Calculated properties

With rev-vdW-DF2, we obtain for TiCrS4 in P2/m an average interlayer spacing of 5.568 angstrom.
Calculations on the (10-10) surface plane of NbSiC2 in P6_3mc (film thickness 13.9 Å) with GGA-PBEsol yield a work function φ of 4.75 eV.
With GGA-PBE, we obtain for the C_{Ge} defect in ordered Si0.5Ge0.5 in Imm2 (-1.2% biaxial strain in the (110) plane, 1/16 doping) a lattice constant a of 3.921 angstrom, a lattice constant b of 3.906 angstrom, a lattice parameter c of 5.545 angstrom, an average distance from the dopant site to its 4 nearest neighbors of 2.018 angstrom and a relative change in mean atomic volume of -2.131 %.
Calculations on ordered La2Hf0.5Ti1.5O7 in R-3m with PW91 yield an E_mix (ref. La2Ti2O7 and La2Hf2O7, both Fd-3m) of 2.474 meV atom⁻¹.
Calculations on the V_{Se}⁰ defect (next to 3 Nb) in NbMoSe4 in P-6m2 (24-atom supercell, referenced to the pure elements) with GGA-PBEsol (remark: doubtful: it includes the strain energy of another functional's geometry) yield a ΔEf of 2.58 eV.
With r²SCAN, we obtain for the N_{i}⁰ defect in L12 scandium trialuminide (supercell of 32 atoms) a maximum displacement of a host atom from its unrelaxed position of 0.122 angstrom.
With revPBE, we obtain for the (11-20) surface plane of ordered Cd0.5Zn0.5S0.5Se0.5 in P3m1 (film thickness 4.1 Å) (remark: doubtful: it includes the strain energy of another functional's geometry) a surface energy σ of 0.16 J/m2.
With GGA-PBEsol, we obtain for the (010) surface plane of TiMo in Cmmm (film thickness 6.9 Å) a density of electronic states g(E) within roughly 0.2 eV on either side of the Fermi level of 1.198 states/eV per atom.
With r²SCAN+rVV10, we obtain for a 2D sheet of Sn3PbO4 (remark: doubtful) a conduction band minimum below the vacuum level of 2.70 eV.
With GGA-PBE, we obtain for the V_{Te}⁰ defect (site 1 of 3) in a sheet of ordered BiSbS1.5Te1.5 (supercell of 20 atoms) (remark: doubtful) a conduction band minimum below the vacuum level of 5.32 eV.
With GGA-PBEsol, we obtain for the (100) surface of C11b Cr2Al in I4/mmm (4.4 Å film) (remark: doubtful: the average over energy may be far from the value at the Fermi level itself, and can even change the other way) a density of electronic states g(E) within roughly 0.2 eV on either side of the Fermi level of 1.445 states/eV per atom.
Calculations on the Ga_{Ge} defect (site 2 of 2) in ScGe2SbTe5 in P3m1 (on 1 of 8 sublattice sites) with LDA (remark: doubtful: it includes the strain energy of another functional's geometry) yield a ΔE_sub of -0.04 eV.
Calculations on a 2D sheet of CdI2-type platinum diselenide (1L) with vdW-DF-C09 yield an ionization potential (IP) of 5.82 eV.
With r²SCAN, we obtain for Sb substituting for Sn in Heusler TiFe2Sn in Fm-3m (1 in 8) a density of electronic states g(E) within roughly 0.4 eV on either side of the Fermi level of 0.904 states/eV per atom, a total spin moment per cell of 21.03 Bohr magnetons and a maximum site-projected spin moment of 1.924 Bohr magnetons.
Calculations on ordered Al0.25In0.75P0.5Sb0.5 in Cm with GGA-PBE yield a formation energy per atom of -0.19 eV per atom.
Calculations on the (100) surface plane of PtPdSi2 in Pmn2_1 (film thickness 3.6 Å) with PET-OMAD-S (machine-learned potential) yield a surface energy σ of 1.43 J/m2.
Calculations on ordered Al0.5InGa0.5O3 in R3 with SevenNet-l3i5 (machine-learned potential) yield an isotropic shear modulus μ (Hill approximation) of 76.79 GPa, a Young's modulus (Voigt–Reuss–Hill average) of 201.9 GPa, an elastic constant C11 of 316.7 GPa, an elastic constant C12 of 159.1 GPa, an elastic constant C13 of 110.8 GPa and an elastic constant C33 of 260.3 GPa.
With GGA-PBEsol, we obtain for SnSi2 in Cm a θD^el of 375.7 K.
Calculations on Na3BN2 in P2_1/c with GGA-PBE yield a lattice constant a of 5.733 angstrom, a lattice constant b of 7.999 angstrom and a lattice parameter c of 7.913 angstrom. As measured, Na3BN2 (P21/c) has a = 5.724, b = 7.944, c = 7.893 Å (X-ray powder diffraction, on the paper's own axes).
With LDA, we obtain for the (110) surface plane of Fe2CoNi in P4/mmm (film thickness 8.1 Å) (remark: doubtful: it includes the strain energy of another functional's geometry) a surface energy σ of 2.44 J/m2.
Calculations on the (100) surface plane of Co2HfSi2 in I4/mmm (film thickness 5.5 Å) with GGA-PBEsol yield a work function φ of 4.62 eV.
Calculations on PtCuAl4 in P4/mmm with GGA-PBEsol yield a density of electronic states g(E) within roughly 0.4 eV on either side of the Fermi level of 0.346 states/eV per atom.
With GGA-PBEsol, we obtain for a neutral Si vacancy (site 2 of 3) in TaSiC2 in P3m1 (36-atom cell) a density of electronic states g(E) within roughly 0.4 eV on either side of the Fermi level of 0.392 states/eV per atom.
Calculations on the (11-20) surface of YTeCl in P63mc (8.5 Å film) with GGA-PBEsol yield an ionization potential (IP) of 5.22 eV.
Calculations on NaCoZr2F11 in C2/m with GGA-PBEsol yield a maximum site-projected spin moment of 2.638 Bohr magnetons.
Calculations on the Vac_{V}⁰ defect in VSnTe4 in P2/m (supercell of 24 atoms) with rVV10 yield an average outward displacement of the defect's nearest neighbors of -0.122 angstrom and a maximum displacement of a host atom from its unrelaxed position of 0.630 angstrom.
Calculations on a (110)-oriented film of aluminum antimonide (roughly 13 angstroms thick) with GGA-PBEsol yield an ionization potential (IP) of 4.85 eV.
Calculations on the La_{Y} defect (site 1 of 2) in Y2Ni2SiTe in R3m (on 1 of 8 sublattice sites) with MACE-MPA-0 (machine-learned potential) yield a ΔE_sub of 0.11 eV.
Calculations on the (010) surface plane of ordered Ta0.5Nb0.5C in C2/m (film thickness 14.2 Å) with GGA-PBE yield a surface energy σ of 3.16 J/m2.
With GGA-PBE, we obtain for a 2D sheet of PtSeS a calculated bandgap energy of 1.50 eV.
With LDA, we obtain for the (11-20) surface plane of ordered Mg0.2Cd0.2Zn0.6S in R3m (film thickness 7.7 Å) a ⟨dNN⟩ of 2.280 angstrom, a separation of the film's two opposite outermost atomic planes of 6.626 angstrom and a minimum distance between any two atoms of 2.214 angstrom.
Calculations on NbMoW2Te8 in Pm with PET-MAD-S 1.6 (machine-learned potential) (remark: doubtful: it includes the strain energy of another functional's geometry) yield an E_mix (ref. NbW3Te8 and NbMo3Te8, both Pm) of 1.467 meV atom⁻¹.